Formula & Symmetry & Case & Method & Remark & Result & experiment \\
\hline
CdNi & R-3m, no. 166 & - & PBEsol+DMFT & - & largest long-lived d-shell local moment in the paramagnetic state 0.227 μB; instantaneous d-shell moment (maximum over sites) 0.959 μB; m*/m_band 1.798 & - \\
L21 Cu2InSc & - & biaxially strained by +2% in the (001) plane, cell otherwise fixed & WC & - & density of states within about 0.2 eV of the Fermi energy 0.393 states/eV per atom; mean magnitude of the group velocity on the Fermi surface 5.842 10⁵ m/s & - \\
Z phase (CrNNb) & - & -2% uniaxial strain parallel to [001] & r²SCAN+SOC & - & density of states within about 0.2 eV of the Fermi energy 0.370 states/eV per atom; strain energy 6.846 meV/atom; axial stress under uniaxial loading (tensile positive) -10.14 GPa & - \\
wurtzite InN & P63mc, no. 186 & -1.6% uniaxial strain parallel to [11-20] & PBEsol & - & atomic volume 15.3 Å³/atom & unstrained InN (P63mc): volume 15.39 Å³/atom (diffraction) \\
CuInTe2 & I-42d & - & PBEsol & doubtful: the gap is so narrow that the bands may be crossed or inverted & calculated Eg^dir 0.040 eV & band gap 1.06 eV \\
LuInNb2O8 & Cm & - & PBEsol & - & static εr 24.8 & - \\
Ta3PtN & Pmmm & - & optB86b-vdW & doubtful: it includes the strain energy of another functional's geometry & formation enthalpy -0.70 eV per atom & - \\
ordered Hf0.5Ti0.5SiO4 & C222, no. 21 & [010] axis strained by -2.25%, remaining dimensions unchanged & HSE06 & - & calculated VBM–CBM gap 4.07 eV & - \\